Calculated properties

With HSE06@PBE, we obtain for defect chalcopyrite CdGa2Se4 in I-4 a calculated electronic band gap of 2.1 eV. In experiments on it, the band gap is 2.43 eV.
Calculations on Li2Co3NbO8 in R-3m with r2SCANh yield a calculated electronic band gap of 2.9 eV.
With DFT (PBEsol), we obtain for Na2Ni2CS in No. 99 (+2% biaxial strain in the (001) plane, other dimensions held) a calculated electronic band gap of 0.0 eV.
Calculations on the potassium bromide KBr in No. 194 with GW (G0W0 from PBEsol) yield a calculated electronic band gap of 7.0 eV. Experimentally, KBr (Fm-3m) has a band gap of 7.4 eV.
With HSE06@PBE, we obtain for SnGe2SiO8 in P2 a calculated electronic band gap of 3.6 eV.
Calculations on ordered AlP0.5As0.5 in No. 156 with PBE0@PBE yield a calculated electronic band gap of 3.0 eV.
With DFT (PBEsol), we obtain for BaNiSTe in No. 25 (at 1 GPa) a calculated electronic band gap of 0.0 eV.
Calculations on rutile TiO2 with GW (G0W0 from PBEsol) yield a calculated electronic band gap of 3.3 eV. As measured, TiO2 (P42/mnm) has a band gap of 3.0 eV (rutile).
With HSEsol, we obtain for a sheet of SnGe5S3Se3 (remark: doubtful: the k-points may have missed a band edge, or a crossing of bands) a calculated electronic band gap of 1.6 eV.
Calculations on Pt3SSe5 in No. 156 with rev-vdW-DF2 yield a calculated electronic band gap of 0.0 eV.
With PBE+D3, we obtain for beta-InSe in P63/mmc a calculated electronic band gap of 0.3 eV. In the lab, it shows a band gap of 1.34 eV (as the energy of the lowest free exciton, at 17 K, by optical absorption, on a single crystal).
With HSE06 hybrid DFT, we obtain for HfSSe in No. 156 (+0.5% biaxial strain in the (0001) plane) a calculated electronic band gap of 1.3 eV.
Calculations on 2H-Si0.5Ge0.5 (+2.4% biaxial strain in the (11-20) plane) with PBE0 yield a calculated electronic band gap of 1.4 eV. Measurements on Si0.5Ge0.5 (alloy, amorphous) find an optical gap of 1.45 eV (film, hydrogenated a-Si,Ge:H, about 50 at.% Ge, glow discharge, Tauc plot).
Calculations on a sheet of ordered GeS1.5Se0.5 with r2SCAN meta-GGA yield a calculated electronic band gap of 0.4 eV.
With DFT (PBE), we obtain for LiBiO2 in I41/amd (on the lattice of LiLuO2) a calculated electronic band gap of 0.0 eV.
Calculations on the Sc-In-Ga compound Sc3In2Ga3 in No. 187 (-1% uniaxial strain along [0001]) with DFT-LDA yield a calculated electronic band gap of 0.0 eV.
Calculations on YRe2SiC in No. 63 (at 4 GPa) with optB86b-vdW yield a calculated electronic band gap of 0.0 eV.
With HSE06@PBE, we obtain for ordered Ge0.5Si0.5O2 in No. 150 (at 9 GPa) a calculated electronic band gap of 6.2 eV.
Calculations on WMoS2Se2 in No. 164 (-1% uniaxial strain along [1-100]) with HSE06@PBE yield a calculated electronic band gap of 0.9 eV. When WMoS2Se2 (alloy, P63/mmc) is measured, the optical gap is 1.74 eV (nanostructure, UV-Vis absorbance).
Calculations on ordered Hf0.5Zr0.5N in No. 123 with revPBE yield a calculated electronic band gap of 0.0 eV.
Calculations on Cd8SSe7 in Pm (+3% shear strain between [100] and [010]) with DFT (PBE) yield a calculated electronic band gap of 0.7 eV.
With DFT-LDA, we obtain for wurtzite BN a calculated electronic band gap of 5.0 eV. In the lab, BN (hexagonal, P63/mmc) shows a band gap of 5.95 eV (single crystal, direct, estimated from experiment).
With HSE06 hybrid DFT, we obtain for InAlPSb in No. 25 a calculated electronic band gap of 0.8 eV.
With DFT (PBEsol), we obtain for ordered In0.125Al0.875N in No. 123 (+1% biaxial strain in the (001) plane) a calculated electronic band gap of 2.3 eV.